First-principles data

inverse Heusler Fe2CoGa(111) was studied in r²SCAN, where its surface energy γ equals 2.2 J m-2.

When SrCa(CO3)2 (Pmc21) is measured, the volume is 12.24 Å³/atom (diffraction). SrCa(CO3)2 [Pmc2_1, No. 26] was studied in r²SCAN, where its V/N equals 12 Å^3/atom.

Within rev-vdW-DF2, ZnRe2O8 [P-3m1, No. 164] is found to have a magnetic moment of 0.0 Bohr magnetons per atom.

Within r²SCAN, the (110) surface plane of C5A3 (Ca5Al6O14) is found to have a surface energy γ of 1.3 J m-2.

The (10-14) surface of Ba2LuBiO6 [R-3] was studied in r²SCAN, where its surface energy γ equals 1.2 J m-2.

Within r²SCAN, Sc2TeS [R3m, No. 160] is found to have a formation energy per atom of -1.7 eV atom⁻¹.

Within r²SCAN, V5Te4 [C2/m] is found to have a largest atomic magnetic moment of 2.29 μ_B, a magnetization of 0.17 T and an absolute spin polarisation at the Fermi level of 44 %.

Experimentally, HgSe (F-43m) has a bulk modulus of 51.7 GPa (zincblende) and a shear modulus of 14.8 GPa (isotropic average of measured elastic constants). tiemannite (HgSe) was studied in HSE, where its Heyd–Scuseria–Ernzerhof (HSE06) bulk modulus B equals 51 GPa, its HSE06 shear modulus G equals 16 GPa and its modulus of elasticity (HSE06) equals 44 GPa.

Within RPBE, HfTaC2 [R-3m, No. 166] (compare: mixture) is found to have a volume calculated with the RPBE functional of 12.00 Å^3/atom and a formation energy computed using the RPBE functional of -0.753 eV atom⁻¹.

ErCrO4 [I4_1/amd, No. 141] was studied in r²SCAN (remark: 4f moments left out), where its largest atomic magnetic moment equals 0.81 μ_B, its magnetization equals 0.15 T and its energy change from FM to the most stable non-FM ordering equals 17 meV per magnetic atom.

SbSe2 [C2/m, No. 12] was studied in a photovoltaic cell's simulation (drift-diffusion, with HSE06's gap and AMSET on r²SCAN's bands), where its laser power converter efficiency at a wavelength of 405 nm equals 18.5 %, its fill factor (FF) under a 405 nm laser equals 78 %, its short-circuit current per unit incident power under 405 nm laser illumination equals 327 mA/W and its Voc under 405 nm laser irradiation equals 0.73 V.

Ti6Rh7Al16 [Fm-3m, No. 225] was studied in r²SCAN (remark: the magnetic order is undecided), where its largest atomic magnetic moment equals 0.08 μ_B, its magnetization equals 0.02 T, its absolute spin polarisation at the Fermi level equals 8 % and its energy change from FM to the most stable non-FM ordering equals 0.0 meV per magnetic atom.

Within r²SCAN, SrMg5Sn2 [Immm, No. 71] is found to have a computed band gap of 0.0 eV.

Nd2Cu2Hg [Cmmm, No. 65] was studied in r²SCAN, where its mass density equals 9.04 g/cm^3, its energy above the convex hull of competing phases equals 6 meV/atom and its D(EF) equals 0.81 per eV per atom.

Within HSE, Co2SiO4 [Fd-3m] (remark: the magnetic order is undecided) is found to have a magnetic moment of 0.9 Bohr magnetons per atom.

orthorhombic perovskite ScAlO3(121) was studied in r²SCAN, where its ionization energy equals 6.8 eV.

Fe4CoGa [P4/mmm, No. 123] was studied in the RPA on formation and cohesion (on r²SCAN's orbitals), where its RPA cohesive energy equals 4.06 eV atom⁻¹.

Within the RPA on formation and cohesion (on r²SCAN's orbitals), Mg3TeSe2 [Cc] is found to have a RPA cohesive energy of 3.21 eV atom⁻¹ and a RPA-calculated E_form of -1.37 eV atom⁻¹.

Within r²SCAN, BaNi2Ga5 [Immm, No. 71] is found to have a V/N of 18 Å^3/atom.

NaDyTi2O6 [Pmn2_1, No. 31] was studied in r²SCAN+U (remark: 4f moments left out), where its magnetic moment equals 0.0 Bohr magnetons per atom.

Within HSE, SbI [C2/m, No. 12] is found to have a computed band gap of 1.5 eV.

Tc2FeB2 [P4/mbm] (double counting: fixed, kelvin: 600) was studied in r²SCAN+DMFT at 600 K with a fixed double counting, where its magnetic-ion contribution to the states at the poorer edge of the DMFT gap (0 if there is no gap or a wide band sets it) equals 0.00 %.

LaNiO2(O2) [P-1, No. 2] was studied in r²SCAN, where its largest atomic magnetic moment equals 0.77 μ_B, its magnetization equals 0.00 T and its energy change from FM to the most stable non-FM ordering equals -7 meV per magnetic atom.

RbSrCl3 [R-3, No. 148] was studied in HSE, where its computed minimum direct band gap equals 6.64 eV.

HgAs2O6(10-11) [P-31m, No. 162] was studied in r²SCAN, where its surface energy γ equals 0.8 J m-2.

Within r²SCAN+rVV10, the (102) surface of HfO2 [P42/nmc] is found to have a surface energy γ of 1.8 J m-2.

skutterudite CoP3 was studied in r²SCAN, where its shear modulus G equals 131 GPa and its Young's modulus (Y) equals 307 GPa.

Sr3Al2O6 [C2/c] was studied in r²SCAN, where its K0 equals 59 GPa.

Fe2Ni9Cu [P4/mmm, No. 123] was studied in r²SCAN, where its magnetization μ_0M (r2SCAN) equals 1.10 T, its μ0H_a (r2SCAN, self-consistent) equals -0.74 T, its theoretical limit of the maximum energy product (self-consistent r2SCAN) equals 0 kJ/m³ and its hardness parameter κ from self-consistent r2SCAN calculations equals 0.00.

Experiment gives POBr3 (phase not stated) a density of 3.342 g/cm³ (194 K). POBr3 [Pnma, No. 62] was studied in HSE06+D3, where its computed minimum direct band gap equals 4.58 eV, its mass density equals 3.48 g/cm^3 and its energy above the convex hull of competing phases equals 0 meV/atom.

Within HSE06+D3, Cu2CdSnSe3S [Cm, No. 8] is found to have a Heyd–Scuseria–Ernzerhof (HSE06) bulk modulus B of 68 GPa, a HSE06 shear modulus G of 23 GPa, a modulus of elasticity (HSE06) of 62 GPa, a mean sound velocity vm of 2.252 km s⁻¹ and a G_min of 12.8 GPa.

GdUSe4 [Imm2, No. 44] was studied in r²SCAN, where its formation energy per atom equals -1.7 eV atom⁻¹.